C4H5N3O2 (P1), -1.5% uniaxial strain along [100] | DSH | computed band gap 5.15 eV
AuPTe (Cm) | HSE06 | computed band gap 0.00 eV
C12H10I2ZnN2O4 (P-1) | vdW-DF-C09 | computed band gap 1.37 eV
W6Si3C2N (P2) | PBEsol | computed band gap 0.00 eV
TiTa2NiSi4 (Pmm2), at 6 GPa | PBEsol | computed band gap 0.00 eV
C6H6N2OS2 (P2_1) | DD-PBE0 | computed band gap 3.84 eV
Ba3ZnP2O (P4/mmm), at 4.5 GPa | ωB97X | computed band gap 5.53 eV
Li2TlGaSe4 (C2) | HSE06 | computed band gap 2.23 eV
LaCuCdAs2 (P3m1) | r²SCAN | computed band gap 0.32 eV
Mg3Y3AuSi2 (P-62m) | HSE06 | computed band gap 0.00 eV
C28H15N5 (P-1), at 2 GPa | LDA | computed band gap 0.00 eV
FeSbTe (P2_1/c) | HLE17 | computed band gap 0.33 eV
W2Mo2SeTe7 (P3m1), +1% uniaxial strain along [1-100] | HSE06 | computed band gap 0.70 eV
Sc2Zn5Hg (Amm2) | PBEsol | computed band gap 0.00 eV
InAl3BP5 (Cm) | r2SCANh | computed band gap 1.74 eV
Al3NAs2 (P3m1), on the lattice of Ga3NAs2 | HSE06 | computed band gap 0.00 eV
SrCa3Ge4O12 (Pm) | B1WC | computed band gap 3.32 eV
MnCo2Al (Fm-3m), +1.5% biaxial strain in the (001) plane, other dimensions held | PBEsol+DMFT | computed band gap 0.00 eV
ZrTeSe (P-3m1) | HSE06+D3(BJ) | computed band gap 0.00 eV
foordite (tin niobate), -3.6% uniaxial strain along [100], other dimensions held | HSE06 | computed band gap 2.35 eV; vs experiment: unstrained SnNb2O6 (C2/c): band gap = 2.4 eV
Sn7SSe5Te (R3m), on the lattice of Ge7SSe5Te | WC | computed band gap 0.00 eV
Ti6Co5Ir (Immm), -1% uniaxial strain along [010] | PBEsol+DMFT | computed band gap 0.00 eV
Sn7S6Se (R-3), +2.25% biaxial strain in the (11-20) plane, other dimensions held | HSE03 | computed band gap 0.00 eV
IF5 (iodine pentafluoride) (Cmc2_1) | HSE06+D3 | computed band gap 6.57 eV